With PBE+SOC, we obtain for GaIn₂P₃ in Imm2, No. 44 (+0.75% uniaxial strain parallel to [100]) a calculated smallest direct gap of 1.042 eV. In the lab, BaO6SrTi2 (alloy, Pm-3m) shows a smallest direct gap of 3.96 eV (film, optical transmittance). With PBEsol, we obtain for BaO₆SrTi₂ in Amm2, No. 38 (in the unit cell of BaCaTi₂O₆) a calculated smallest direct gap of 2.467 eV.